Calculated properties

HSE06 predicts that CaBe2P2 [P-3m1] has a theoretical energy gap of 1.4 eV.

HSE06 gives BiKRb2Br6 [Fm-3m, No. 225] a theoretical energy gap of 4.3 eV.

r2SCAN gives TaSn2 [Fddd] a theoretical energy gap of 0.0 eV.

HSE06 with spin-orbit coupling gives rock salt SrTe [Fm-3m, No. 225] a theoretical energy gap of 2.1 eV. In the lab, it shows a smallest direct gap of 3.6 eV (optical spectroscopy).

r2SCAN+rVV10 predicts that LiGeBr3 [Pna21] has a theoretical energy gap of 3.1 eV.

HSE06 predicts that Bi2PoSe2 [R-3m, No. 166] has a theoretical energy gap of 0.8 eV.

HSE06 gives HfNa2F6 [P21/c, No. 14] a theoretical energy gap of 9.3 eV.

r2SCAN gives Ca3Sb2 [P-3m1] a theoretical energy gap of 1.2 eV.

HSE06 gives InLiTe2 [P3m1, No. 156] a theoretical energy gap of 1.0 eV. In experiments on InLiTe2 (chalcopyrite, I-42d), the band gap is 1.46 eV.

HSE06 gives rhombohedral KAsF6 a theoretical energy gap of 8.3 eV.

HSE06 gives YGeSbO6 [R3, No. 146] a theoretical energy gap of 5.4 eV.

DD-r2SCANH with spin-orbit coupling gives ZnYLiN2 [P3m1, No. 156] a theoretical energy gap of 3.2 eV.